crystal, space group, system, experiment, functional, remark, calculated band gap [eV]
Ba2PbTiO6, Fm-3m, -, -, r2SCAN0, -, 4.01
AlLaO3, I4/mcm, -, "AlLaO3 (perovskite, R-3c): band gap 5.6 eV", LAK, -, 4.26
BP, P-6m2, (0001) plane strained biaxially by -1%, "unstrained BP (F-43m): band gap 2.2 eV (powder, optical spectroscopy)", rev-vdW-DF2, "doubtful: the k-points may have missed a band edge, or a crossing of bands", 0.62
AgCLiO3, Pm, -, -, HSE06@PBE, -, 3.00
SnSi3O8, Cmmm, -, -, GGA-PBE, -, 3.06
ordered In0.25Ga0.75Se, Cm, -, -, optB88-vdW, -, 0.62
As2Ga4NP, Fmm2, -, -, GGA-PBEsol, -, 0.16
Sc3AlN4, R-3m, -, -, GGA-PBEsol, doubtful: the gap is so narrow that the bands may be crossed or inverted, 0.03
HgTe, P3221, -2.25% strain applied along the [1-100] axis, unstrained HgTe (phase not stated): band gap 0.0 eV (zero-gap material), HSE, -, 0.81
HfPtS2Se2, -, "isolated sheet, +0.8% equibiaxial in-plane strain", -, DFT-LDA, -, 0.58
high-temperature cubic Ni3Sn, -, -, "Ni3Sn (P63/mmc): band gap 0 eV (a metal, no gap)", GGA-PBEsol, -, 0.00
BeO4Te, I-4, under +1.8% shear between [100] and [001], -, HSE06@PBE, -, 4.72
InO2ScSe, P2/m, pressure: 15 GPa, -, GGA-PBE, -, 0.00
ordered Mg0.375Cd0.25Zn0.375Te, Cmm2, -, -, r²SCAN, -, 1.97
Fe2OS, P-6m2, pressure: 10 GPa, -, optB88-vdW, -, 0.00
S3Sb2, -, isolated sheet, -, PBE0@PBE, -, 2.41
delta-CuTi, -, "uniaxial ε_[100] = +3.6%, ε⊥ = 0", -, GGA-PBEsol, -, 0.00
MnNa2SnTe4, Cm, under +1.8% shear between [010] and [100], -, GGA-PBE, -, 0.00
ordered Cs0.6Rb0.4Cl, P4/mmm, -, -, HSE06@PBE, -, 6.19
tetragonal F2Mg, -, "input structure in space group 58, Pnnm", band gap 12.4 eV (reflectance), HSE06@PBE, -, 9.68
Ir2O8TaW, Cmm2, -, -, MS2, -, 0.00
Ga3N2Sb, P3m1, +1.5% biaxial strain in the (0001) plane, -, MS2, -, 0.00
MoN, P63/mmc, (10-10) plane strained biaxially by -1.6%, "unstrained MoN (hexagonal, ordered, P63mc): band gap 0 eV (a metal, no gap)", GGA-PBE, -, 0.00
ordered In0.5Ga0.5Se, P-6m2, -, -, PBE+D3, -, 0.40